When Fr2PdBr4 (I4/mmm) is calculated with r²SCAN, the atomic volume is 45 Å3/atom.
Experiment gives Cl6DyNa3 (P21/c) a volume of 25.48 Å³/atom (293 K, diffraction). We ran GGA-PBE on cryolite-type Cl6DyNa3 and found that its atomic volume is 26 Å3/atom.
When A15 AlNb3 (No. 223) is calculated with GGA-PBE, the atomic volume is 18 Å3/atom.
When INa2NiO6 (No. 14) is calculated with r²SCAN+U, the atomic volume is 11 Å3/atom.
When La2CrO4 (I4/mmm) is calculated with r²SCAN+U, the atomic volume is 15 Å3/atom.
When Cs2F6Zr (P-3m1) is measured, the volume is 19.81 Å³/atom (diffraction). We ran HSE on Cs2F6Zr (No. 225) and found that its atomic volume is 23 Å3/atom.
We ran r²SCAN+U on Li4CoTiO6 (P2/m) and found that its atomic volume is 8 Å3/atom.
We ran HSE on Ac2MgO4 (I4/mmm) and found that its atomic volume is 16 Å3/atom.
We ran r²SCAN+rVV10 on AgI4MnNa (No. 82) and found that its atomic volume is 38 Å3/atom.
When BaHg6U (No. 187) is calculated with GGA-PBE, the atomic volume is 28 Å3/atom.
When AlBBe (No. 216) is calculated with r²SCAN, the atomic volume is 10 Å3/atom.
We ran r²SCAN on Li2O4Zn3 (No. 63) and found that its atomic volume is 11 Å3/atom.